Simulation summary

| formula | symmetry | case | method | remark | result | expt. |
|---|---|---|---|---|---|---|
| Ba2O6SnTi | #225 | - | vdW-DF3-opt1 | - | θD from the mean sound velocity 550.7 K | - |
| HfO2 | #137 | - | PBEsol | - | average volume per atom 11 Å³ per atom | HfO2 (P21/c): volume 11.53 Å³/atom (diffraction) |
| CCdN2(110) slab | #122 | 13.8 Å thick | PBEsol | - | CBM depth below vacuum 3.8 eV | - |
| HgO2Sr | - | (11-20)-oriented slab, approximately 12 Å thick, with Zn on the outermost Hg sites | HSE06 | - | CBM depth below vacuum 1.6 eV | - |
| Al2GaPSb2 | #8 | point defect S_{P}, on 1 of 6 sublattice sites | r²SCAN | - | length of lattice vector a 13.85 Å; lattice constant b 4.221 Å; c-axis lattice parameter 5.894 Å; doped-site bond distance d_avg, averaged over the 4 nearest neighbours 2.479 Å; per-atom volume change ΔV/V0 0.158 % | - |
| Mo3Ta5 | #12 | - | r2SCAN-L | doubtful: it includes the strain energy of another functional's geometry | formation enthalpy -0.1 eV per atom | - |
| InSn3 | #139 | - | HSE06 | - | density of states within about 0.4 eV of the Fermi energy 0.470 states/eV per atom | - |
| Ti4AlN2O | Amm2 | - | MACE-MPA-0 (machine-learned potential) | - | average volume per atom 11 Å³ per atom | - |
| Ta8W | I4/mmm | (100) surface, 19.6 Å film | HSE06 | - | computed VBM–CBM gap 0.0 eV | - |
| AlAs2Ga5P4 | #6 | point defect Si_{P} (site 1 of 4), on 1 of 8 sublattice sites | r²SCAN | - | length of lattice vector a 6.787 Å; lattice constant b 3.909 Å; c-axis lattice parameter 9.612 Å; doped-site bond distance d_avg, averaged over the 4 nearest neighbours 2.388 Å; per-atom volume change ΔV/V0 0.752 % | - |
| Ba2Cd(110) slab | #139 | 14.8 Å thick | PBEsol+SOC | - | computed VBM–CBM gap 0.0 eV | - |
| chalcopyrite CuInSe2 | #122 | point defect Bi_{In}, on 1 of 8 sublattice sites | PET-MAD-S 1.6 (machine-learned potential) | - | energy of substitution 1.6 eV | - |